Calculated properties

| compound | symmetry | case | theory | remark | volume [Å³ per atom] | experiment |
|---|---|---|---|---|---|---|
| CsF3Mo | Pm-3m | - | LDA | doubtful | 15.1 | - |
| Ge2N6SiSn3 | C2/m | - | r²SCAN | - | 12.1 | - |
| Hf3Mo3N8Nb2 | Pm | - | PET-OMat-S (machine-learned potential) | - | 11.1 | - |
| ordered Sn0.5Si0.5O2 | R-3m | - | PBE | - | 22.3 | - |
| Al2LaLuO6 | R3 | +1% biaxial strain in the (0001) plane | PBE | - | 10.9 | - |
| N2SnZn | R3m | - | PET-OMAD-S (machine-learned potential) | - | 13.5 | - |
| N2OTi2 | Cmc21 | - | MACE-MPA-0 (machine-learned potential) | - | 16.9 | - |
| As3Bi2Ga3In2 | R3m | - | PBE+D3(BJ) | - | 28.9 | - |
| AlGe2TaO6 | Fm-3m | at 5 GPa | PBEsol | - | 10.9 | - |
| CdSr | Pm-3m | - | PBE | - | 33.9 | volume 32.07 Å³/atom (diffraction) |
| SrCaCu2Bi4 | P4mm | - | LDA | - | 25.1 | - |
| ordered In0.75Ga0.25N | P3m1 | +1% biaxial strain in the (0001) plane | PBE | - | 15.2 | - |
| ordered Mg0.25Cd0.5Zn0.25O | P3m1 | +1.2% biaxial strain in the (10-10) plane | PBEsol | - | 14.1 | - |
| Ba3SrMn4O12 | P-3m1 | - | PET-OMat-S (machine-learned potential) | not the ground state | 13.1 | - |
| TiVRe | Imma | - | PBEsol | - | 15.1 | - |
| As3B2Ga | P3m1 | - | LDA | - | 16.3 | - |
| In4Se3S | P3m1 | - | PET-MAD-S 1.6+D3(BJ) (machine-learned potential) | - | 28.6 | - |
| ordered Ba0.5Sr0.5ZrO3 | Amm2 | - | SevenNet-l3i5 (machine-learned potential) | - | 15.1 | - |
| NiRu | P4/mmm | - | MACE-MPA-0 (machine-learned potential) | - | 12.5 | - |
| Ir3LaSi2 | P6/mmm | -3% biaxial strain in the (0001) plane | r²SCAN | - | 16.1 | - |
| wurtzite ClCu | - | - | PBEsol | - | 18.6 | volume 21.25 Å³/atom (diffraction) |
| ordered GaTe0.5S0.5 | P-6m2 | - | r2SCAN+rVV10 | - | 25.9 | - |
| ordered Y3Ga0.5Al0.5N4 | P3m1 | - | PBEsol | - | 15.4 | - |
| CdFe5O8 | F-43m | - | PBE | - | 11.5 | - |